Simulation summary

## NiAgGaAl (space group F-43m)
r²SCAN+rVV10 results
cell volume per atom: 13.8 A^3/atom

## MgMnCo2 (space group P4/mmm), (001) in-plane biaxial strain of -0.75%
TM results
cell volume per atom: 12.1 A^3/atom

## Nb3B4 (space group Immm)
HSE06 results
cell volume per atom: 10.3 A^3/atom
measured: volume 10.97 Å³/atom (diffraction)

## GaAl3P3Sb (space group Pmm2)
r²SCAN results
cell volume per atom: 22.5 A^3/atom

## Zr2GeN (space group P63/mmc)
r²SCAN+SOC results
cell volume per atom: 15.9 A^3/atom

## KGeO6I (space group P312)
optB86b-vdW results
cell volume per atom: 14.9 A^3/atom

## TiVMo2O6 (space group R3)
r²SCAN results
remark: doubtful
cell volume per atom: 10.7 A^3/atom

## Ta3Sn (space group P4/mmm)
PBEsol results
cell volume per atom: 18.2 A^3/atom
measured: Ta3Sn (Pm-3n): volume 18.36 Å³/atom (diffraction)